Simulation summary

compound; space group; case; functional; remark; result; experimental value
titanium molybdenum tin sulfide TiMo2SnS8; P2/m; -; rVV10; -; magnetic moment 0.11 μB/atom; -
delafossite CuScO2; R-3m; -; PET-OMAD-S (machine-learned potential); -; "shear modulus (Hill average) 32.51 GPa; Young's modulus (Hill average) 90.64 GPa; elastic constant C11 202.5 GPa; elastic constant C12 77.55 GPa; elastic constant C13 102.9 GPa; elastic constant C33 378.8 GPa"; -
molybdenum diarsenide (MoAs2); Pa-3; -; HSE06; -; magnetic moment 0.74 μB/atom; -
In4Al2P3Sb3; P3m1; -1.6% uniaxial strain along [11-20]; r2SCAN; -; lowest optical phonon at the zone centre (negative if imaginary) 26.64 cm⁻¹; -
titanium tin carbide (Ti2SnC); R3m; lattice fixed to that of Ti2GaC; PET-OMat-S (machine-learned potential); -; lowest optical phonon at the zone centre (negative if imaginary) 121.2 cm⁻¹; -
Na2GeN2; I4/mmm; +1.5% biaxial strain in the (100) plane, other dimensions held; SOGGA; -; computed band gap 0.33 eV; -
Cu2Al3 intermetallic; P-3m1; -; HSE06; without LO-TO splitting; highest zone-center phonon 354 cm-1; -
AlGa4P3As2; R3m; -; DD-r2SCANH; -; computed band gap 2.13 eV; -
BeHg2O3; Imm2; -; MACE-MPA-0+D3(BJ) (machine-learned potential); without LO-TO splitting; highest zone-center phonon 695 cm-1; -
kesterite CZTSe; -; P = 1.5 GPa; GW (G₀W₀@r2SCAN); -; computed band gap 0.29 eV; Cu2ZnSnSe4 (kesterite, I-4) at ambient pressure: band gap 1.05 eV (direct, at zone centre, diffuse reflectance and transmission)
Ag10PtAu intermetallic; Fmmm; +3% (100) biaxial strain, out-of-plane dimension fixed; MACE-MPA-0 (machine-learned potential); -; lowest optical phonon at the zone centre (negative if imaginary) 34.85 cm⁻¹; -
YRuO3; Pnma; +2.4% biaxial strain in the (010) plane, other dimensions held; MACE-MPA-0 (machine-learned potential); -; lowest optical phonon at the zone centre (negative if imaginary) 50.75 cm⁻¹; -
Al2Ni3In; R-3m; -; PBEsol; -; "density of states within about 0.2 eV of the Fermi level 0.489 states/eV per atom; shear modulus (Hill average) 58.05 GPa; Young's modulus (Hill average) 153.1 GPa; elastic constant C11 247.5 GPa; elastic constant C12 91.75 GPa; elastic constant C13 101.6 GPa"; -
Ag2CaO4; I41/a; -; r2SCAN+D3(BJ)-ATM; -; computed smallest direct gap 1.428 eV; -
Ca2Co3Au intermetallic; R-3m; (10-10) plane strained biaxially by -1%; r2SCAN+rVV10; -; "density of states within about 0.2 eV of the Fermi level 0.611 states/eV per atom; spin polarisation near the Fermi level -60.08 %; largest spin moment on one atom 1.676 μB"; -
MoRh2Zn intermetallic; P4/mmm; -; optB86b-vdW; -; volume 14.0 Å³/atom; -
barium manganese gallium germanide BaMnGa2Ge; P4/mmm; -; r2SCAN; -; density of states within about 0.2 eV of the Fermi level 0.393 states/eV per atom; -
lutetium yttrium nitride LuY2N3; Imm2; -; DD-PBE0; -; computed band gap 3.14 eV; -
scheelite-type calcium molybdate; -; -; PET-OMat-S (machine-learned potential); -; volume 13.4 Å³/atom; volume 12.99 Å³/atom (298 K, diffraction)
Li2MgCdAs2; P-4m2; -; PET-MAD-S 1.6+D3(BJ) (machine-learned potential); -; bulk modulus 54 GPa; -
BaSrHfPtO6; Cm; -; r2SCAN; -; formation energy -2.69 eV/atom; -
Mg2GeSiAs4; I-42m; -; PET-MAD-S 1.6 (machine-learned potential); -; bulk modulus 57 GPa; -
lithium hafnium sulfide Li4HfS4; I-42m; -; PBEsol+SOC; -; formation energy -1.35 eV/atom; -
NaYBi2O6; R3; on the lattice of NaScBi2O6; r2SCAN; -; static dielectric constant 18.2; -
KGaAsH; P3m1; -; HLE16; doubtful; hole mass (harmonic mean over directions) 0.244 m_e; -
Hg4BeS4Se; R3m; -; r2SCAN+D4; -; volume 23.9 Å³/atom; -
iridium (Ir); -; uniaxial [110] strain of +1.6%, laterally clamped; GFN1-xTB (tight binding); -; "energy relative to the unstrained cell 5.109 meV/atom; uniaxial stress, positive in tension 5.245 GPa"; -
Ti2NbIr9 intermetallic; P-3m1; -; PBEsol; -; "longitudinal speed of sound in a polycrystal 5.696 km/s; transverse speed of sound in a polycrystal 3.283 km/s; elastic Debye temperature 447.4 K"; -
lithium barium calcium antimonide Li2BaCaSb2; P-3m1; -; r2SCAN; doubtful: it includes the strain energy of another functional's geometry; formation energy -1.12 eV/atom; -
PbK2SSe; P21/m; -; PET-OMAD-S (machine-learned potential); -; volume 35.6 Å³/atom; -
HfZr3Nb4N4; I4mm; -; MACE-MPA-0 (machine-learned potential); -; lowest optical phonon at the zone centre (negative if imaginary) 102.3 cm⁻¹; -
CdSnAsSb; R3m; -; BLYP; -; bulk modulus 33 GPa; -